First-principles data

Compound; Space group; System; Theory; Volume [Å³ per atom]; experiment
ordered Ba0.5Sr0.5Zr0.5Ti0.5O3; Pmm2; -2.4% uniaxial deformation along [001]; GGA-PBEsol; 13.1; -
zinc-blende InAs; F-43m; +1.5% biaxial strain in the (110) plane; GGA-PBE; 30.0; unstrained InAs (F-43m): volume = 27.79 Å³/atom (diffraction)